DFT results

* CsNa2BiBr6 [R3]: DFT (PBEsol) calculated band gap 3.54 eV
* IrRhCuGa [F-43m]: DFT (r2SCAN) calculated band gap 0.00 eV
* Ba3InO [Pm-3m]: DFT (PBEsol) lowest optical phonon at the zone centre (negative if imaginary) 36.94 cm⁻¹
* Zr6Ti4AgAu [I4/mmm]: DFT (r2SCAN) volume 20.2 Å³ per atom
* TiAl7 [Fm-3m]: EAM (force field) volume 16.9 Å³ per atom
* ordered Mg0.2Cd0.2Zn0.6S [R3m], uniaxially strained by +1% along [1-100]: DFT (PBEsol) static permittivity 8.8
* CaAlLaAg [P4mm]: PET-OMat-S (machine-learned potential) volume 26.7 Å³ per atom
* Li2RhO2F [P-3m1]: B3LYP calculated band gap 3.97 eV
* LaAlTe2 [Pm], uniaxially strained by -3.6% along [001]: SCAN0 calculated band gap 1.49 eV
* MgO (magnesium monoxide) [P42/mnm]: hybrid DFT (HSE06) (remark: without LO-TO splitting) top optical phonon 632 cm⁻¹ [experimental value: MgO (rocksalt, Fm-3m): highest zone-centre phonon = 396.5 cm⁻¹ (single crystal, 295 K, infrared reflectance)]
* SrInFeF6 [P3m1], constrained to the BaInFeF6 lattice: SevenNet-0 (machine-learned potential) (remark: without LO-TO splitting) top optical phonon 440 cm⁻¹
* AlPS4 (aluminium thiophosphate) [I-4]: DFT (PBEsol) volume 21.9 Å³ per atom [experimental value: AlPS4 (P222): volume = 23.99 Å³/atom (diffraction)]